Computed values

Crystal; Symmetry; System; Functional; Theoretical band gap [eV]; measured
Sn2BiScSe2S3; Cm; +3.6% (001) biaxial strain; DFT-r2SCAN; 0.73; -
Zr2Co2Li; Immm; -1% axial strain in the [010] direction; DFT-r2SCAN; 0.00; -
TlIrS2; P63/mmc; at the lattice parameters of CsIrS2; DFT-HSE06; 0.47; -
NiAu8; I4/mmm; +1% axial strain in the [100] direction; BEEF-vdW; 0.00; -
Heusler Co2MnGa; Fm-3m; -1.6% axial strain in the [110] direction; DFT-r2SCAN; 0.00; unstrained Co2MnGa (L2_1 full Heusler, Fm-3m): band gap 0 eV (metallic, no gap)
Ta3MoC4; Pm-3m; -; DFT-HSE06; 0.00; -
Al2BNP2; Cm; -; DFT-HSE06; 1.04; -
Fr2NaLiSe2; P-4m2; -; SOGGA11-X; 4.35; -
Al2IBr; C2/m; -; r2SCAN-L; 0.59; -
CH4N2Se; Pmc21; -; HISS; 4.46; -
MgCd2Zn3Te6; Cm; -; DFT-PBEsol; 0.92; -
HfIr6Ge6; P6/mmm; -; MS0; 0.00; -